## Pd$_3$Te$_2$ (space group No. 72)
r2SCAN results
ω$_p$: 4.15 eV
Fermi-surface rms average of v$_F$: 4.69 ×10⁵ m/s
ρλ: 14.3 ×10⁻¹⁶ Ω m²
plasma frequency along the direction where it is lowest: 3.58 eV
largest intraband plasma frequency: 4.64 eV
resistivity × MFP along the best axis: 11.1 ×10⁻¹⁶ Ω m²

## BaSr$_2$Ag$_9$ (space group No. 166)
r2SCAN results
C$_{abs}$/V of a small sphere in water (400–700 nm): 49 μm²/μm³
C$_{abs}$/V of a small sphere in water (700–1350 nm): 3.5 μm²/μm³

## RhTeAt (space group C2/m)
r²SCAN+rVV10 results
in-plane m$_e$*: 0.21 m₀
m*$_{DOS}$ (electrons): 0.51 m₀
conduction band effective density of states N$_c$ at 300 K: 9.1e+18 per cm³
splitting between the lowest and second-lowest conduction bands: 0.38 eV
m$_h$: 0.97 m₀
in-plane hole mass: 1.4 m₀

## Ni$_2$Pd$_3$Pt$_3$ (space group No. 71)
r2SCAN results
site-projected magnetic moment of Ni: 1.10 Bohr magnetons

## HfTiMnRu (space group No. 216)
r2SCAN results
N(E$_F$) with SOC: 0.69 per eV per atom
cohesive energy E$_c$ including the spin-orbit interaction: 5.40 eV per atom

## C$_5$H$_9$NO$_6$S (space group No. 2)
r²SCAN+rVV10 results
elastic constant C$_{45}$: -2.5 GPa
elastic constant C$_{46}$: 1.7 GPa
elastic constant C$_{56}$: -2.8 GPa

## Sc$_4$GeC$_2$ (space group No. 63)
r2SCAN results
formation energy per atom: -0.74 eV per atom

## CrIrF$_6$ (space group No. 148)
r²SCAN+U results
spin splitting between the valence band edges: 0.16 eV
absolute difference between majority- and minority-spin CBM energies: 0.28 eV

## YNbO$_4$ (space group No. 13)
HSE06 results
calculated smallest direct gap: 5.33 eV
calculated band gap in the presence of spin-orbit coupling: 4.98 eV
lab value: YNbO4 (C2/c): band gap = 4.1 eV (powder, absorption edge and luminescence excitation), band gap = 4.1 eV

## HTT La$_2$CuO$_4$
r2SCAN results
average spin moment per Cu atom including induced moments: 0.63 Bohr magnetons

## Sr$_2$Au$_3$Sn$_6$ (space group No. 189)
r2SCAN results
N(E$_F$) with SOC: 0.35 per eV per atom

## V$_2$Ir$_3$Pt$_3$ (space group No. 187)
r2SCAN results
site-projected magnetic moment of Ir: -0.08 Bohr magnetons

## Sc$_2$Pt$_2$Zn (space group No. 127)
r2SCAN results
d$_{NN}$(Sc–Pt): 2.66 Å
d$_{NN}$(Pt–Zn): 2.79 Å

## SrThN2 (space group P63/mmc)
r²SCAN shifted to the HSE06 gap results
n$_{⊥c}$ (λ = 589 nm): 2.91
index of refraction along c at a wavelength of 589 nm: 2.78

## Cs2MgCdP2 (space group P-4m2)
r²SCAN+rVV10 results
energy above the hull (EAH): 0.0 meV/atom
energy of cohesion: 2.62 eV per atom
density: 4.49 g/cc

## Sr$_2$N$_2$I (space group No. 15)
r2SCAN results
formation energy per atom: -1.11 eV per atom